| formula | symmetry | system | functional | remark | result | experiment |
|---|---|---|---|---|---|---|
| Ti6BaO12 | R-3, No. 148 | - | r2SCAN | - | volume per atom 11.7 Å³/atom | - |
| ScAsO4 | P21/c, No. 14 | - | r2SCAN+rVV10 | - | volume per atom 10.3 Å³/atom | - |
| HfCa6O8 | Fm-3m, No. 225 | - | r2SCAN | - | bulk modulus K 109 GPa | - |
| Pt3Ag2 | Cmcm | interstitial B | r2SCAN | - | single-atom boron binding energy in the host 1.47 eV; volume occupied by a single inserted B atom 6.4 Å^3; change in total magnetization of the cell upon insertion of one B atom 0.00 μ_B | - |
| rock-salt HfC | Fm-3m | no spin | r2SCAN | - | formation energy per atom -1.09 eV/atom | HfC (B1, Fm-3m): formation enthalpy = -230.3 kJ/mol (298 K) |
| VSbO5 | P2/c, No. 13 | - | r2SCAN+rVV10 | - | computed minimum direct energy gap 1.79 eV | - |
| CaZnC2O6 | P-4n2, No. 118 | - | PBE0 | - | formation energy per atom -1.93 eV/atom | - |
| V6KSi8O24 | C2/m, No. 12 | neutral O vacancy, oxygen chemical potential at its upper limit | r2SCAN | - | formation enthalpy 5.28 eV | - |
| Re6La4O19 | I23, No. 197 | - | r2SCAN+rVV10 | - | total magnetic moment per atom 0.00 μB per atom | - |
| MnWZr | Imma, No. 74 | - | r2SCAN | - | crystal density 10.81 g cm⁻³; E_hull (compound itself excluded from the hull) 72 meV per atom; E_coh 5.71 eV/atom; Fermi-level density of states 0.52 per eV per atom | - |
| Ti12N | P-31m, No. 162 | - | r2SCAN | - | volume per atom 16.3 Å³/atom | - |
| TlBa4InTa2O12 | R-3 | (10-17) surface | r2SCAN | - | γ_surf 1.11 J/m2 | - |
| Cu23O12 | P-3m1, No. 164 | - | HSE06 | - | volume per atom 13.3 Å³/atom | - |
| Co3Ni2CuTe2 | P3m1 | - | r2SCAN | - | modulus of rigidity (G) 13 GPa; tensile modulus 37 GPa | - |
| Ga2Pt2Mg | P-3m1, No. 164 | - | HSE06 | - | volume per atom 17.0 Å³/atom | - |
| tetragonal ZrOS | P4/nmm, No. 129 | (0 0 1) facet | r2SCAN+rVV10 | - | γ_surf 0.70 J/m2 | - |
| Cu4ThLi | Cmmm, No. 65 | - | r2SCAN | - | crystal density 8.80 g cm⁻³; E_hull (compound itself excluded from the hull) 47 meV per atom; E_coh 3.93 eV/atom; Fermi-level density of states 0.82 per eV per atom | - |
| CaNaHO | Pm, No. 6 | - | r2SCAN+rVV10 | - | bulk modulus K 56 GPa | - |
| NdNiIn | P-62m | - | r2SCAN | - | bulk modulus K 84 GPa | - |
| GaCd3Cu8GdGe3Te4Se12 | Pm, No. 6 | - | HSE06 | - | computed energy gap 0.66 eV | - |
| SnIn2CdN4 | I-42m, No. 121 | - | r2SCAN+rVV10 | with spin-orbit coupling | E_hull (compound itself excluded from the hull) 52 meV per atom | - |
| SnSr2O4 | Pbam, No. 55 | - | r2SCAN+rVV10 | - | bulk modulus K 120 GPa | SnSr2O4 (I4/mmm): bulk modulus = 122 GPa (powder, synchrotron XRD in a diamond anvil cell) |
| Ir8In7K15O30 | P-1, No. 2 | - | an optimally tuned hybrid (PBE-based, with a spin-orbit correction) | - | computed E_g^dir − E_g (optimally tuned hybrid) 0.05 eV | - |
| Sn3I4Br2 | Fdd2, No. 43 | - | r2SCAN | - | bulk modulus K 5 GPa | - |